Simulation summary

Pt2Li3Sb2 (R-3m), treated as non-magnetic; r²SCAN; volume 18.4 Å³ per atom
SnLiI3 (Imm2); r²SCAN+rVV10; volume 35.6 Å³ per atom
PbMgTm (I4/mmm); r²SCAN; volume 25.4 Å³ per atom
PdH (Pm-3m); r²SCAN; volume 9.7 Å³ per atom; vs experiment: PdH (Fm-3m): volume 8.52 Å³/atom (diffraction)
Ni2Na2KN2 (Immm); r²SCAN+rVV10; volume 17.4 Å³ per atom
RaLiCl3 (I4/mcm); r²SCAN; volume 24.4 Å³ per atom
PdLi3Si (P63/mmc); r²SCAN; volume 15.0 Å³ per atom
PtK3H6 (P-3m1); r²SCAN; volume 21.0 Å³ per atom